DFT results

RuOs3 intermetallic (Imm2) by PBE → density of states within about 0.4 eV of the Fermi energy 0.678 states/eV per atom, free-carrier plasma energy averaged over all directions 7.949 eV, product of resistivity and electron mean free path, averaged over directions 5.737 10⁻¹⁶ Ω m², mixing energy relative to Os and Ru in the P63/mmc structure -6.933 meV/atom
InAlZnO4 (Cm) by WC → atomic volume 11.3 Å³/atom
Nb2CS2 (R-3m), sheet, 3-layer by r²SCAN+D3(BJ) → density of states within about 0.2 eV of the Fermi energy 0.308 states/eV per atom
gallium lutetium oxide GaLu3O6 (R3) by PBE0 → theoretical energy band gap 6.67 eV
(100) SiO2 surface (P21), 13.1 Å thick film by PBE → CBM depth below vacuum 4.75 eV; vs experiment: SiO2 (phase not stated): electron affinity 0.9 eV
TiZrPTe2 (R3m), sheet, 2-layer by PBE+D2 → density of states within about 0.2 eV of the Fermi energy 0.470 states/eV per atom
fcc Ca (Fm-3m) by PET-OMat-S (machine-learned potential) → atomic volume 42.1 Å³/atom; vs experiment: volume 43.93 Å³/atom (298 K, diffraction)
lithium zinc phosphide LiZnP (F-43m) by r²SCAN → atomic volume 15.5 Å³/atom; vs experiment: volume 16.08 Å³/atom (diffraction)
B3N2P (P3m1), neutral B vacancy (next to 3 N), 24-atom cell by optB86b-vdW → density of states within about 0.4 eV of the Fermi energy 0.202 states/eV per atom
rubidium potassium aluminum fluoride RbKAl2F8 (Cmmm), Ge incorporated on the Al sublattice, 1 out of 4 by r²SCAN → total spin magnetic moment of the cell 1 Bohr magnetons, largest local spin magnetic moment μ_spin 0.241 Bohr magnetons
(010) GeSiO4 surface (Cmmm), 9.2 Å thick film by PBE+D3 (remark: doubtful: it includes the strain energy of another functional's geometry) → specific surface energy 1.35 J m⁻²
CdHgZn2Se4 (Pmm2) by r²SCAN → theoretical energy band gap 0.70 eV
As (Cmce) by PBE+D3(BJ) → crystallographic density Dx 5.725 g/cm3, avg. NN distance rNN 2.489 Å, unit-cell edge length a 3.749 Å, length of lattice vector b 10.83 Å, c-axis lattice parameter 4.283 Å, As–neighbour distance averaged over the 3 closest atoms 2.505 Å; vs experiment: density 5.577 g/cm³ (arsenolamprite, X-ray density), a = 3.64, b = 11.09, c = 4.46 Å (orthorhombic black-phosphorus type, X-ray diffraction, on the paper's own axes)
GaTeCl (Pnnm), sheet, 3-layer by PBE+D3(BJ) → E_vac − E_VBM 6.47 eV
zirconium silicide Zr2Si (I4/mcm), (100) surface, 9.8 Å thick film by PBE → density of states within about 0.2 eV of the Fermi energy 0.788 states/eV per atom
FePt intermetallic, (110) film, thickness ~8 Å, Mn replacing the outermost Fe atoms by PBEsol → vacuum work function 4.84 eV
Al6SiGe (P-6m2) by TPSS → density of states within about 0.4 eV of the Fermi energy 0.439 states/eV per atom, maximum phonon frequency at Γ (simulation cell) 330.8 cm-1, enthalpy of mixing ΔH_mix from the P63/mmc end members Al3Ge and Al3Si 4.970 meV/atom
Ta2AsP (P-6m2), neutral Ta vacancy, 36-atom cell by PBEsol → average nearest-neighbor outward relaxation at the defect site -0.018 Å, max. displacement of host atoms 0.060 Å
(11-20) WC-type NbN surface (P-6m2), 7.3 Å thick film by PBEsol → vacuum work function 4.14 eV; vs experiment: NbN (phase not stated): work function 3.92 eV
manganese phosphide Mn2P (P-62m), (10-10) surface, 20.8 Å thick film by PBEsol → vacuum work function 4.42 eV
GdVO4 (I41/amd), (110) surface, 7.7 Å film by LAK → largest local spin magnetic moment μ_spin 6.703 Bohr magnetons
Au4Al5Ga3 (P-43m), neutral Ga vacancy, 24-atom cell by PBE → density of states within about 0.4 eV of the Fermi energy 0.353 states/eV per atom
indium gallium aluminum nitride In4GaAlN6 (P3m1), neutral interstitial Ga, 36-atom host supercell, chemical potentials taken from the elemental phases by PBE+D3(BJ) (remark: doubtful: it includes the strain energy of another functional's geometry) → formation enthalpy 3.56 eV
Zr2SSeTe2 (P3m1), Br incorporated on the Te sublattice (site 1 of 2), 1 out of 8 by PBE+D3(BJ) → unit-cell edge length a 3.711 Å, c-axis lattice parameter 13.06 Å, ⟨d⟩ from the doped site to its 3 NNs 2.822 Å, relative change in mean atomic volume -0.705 %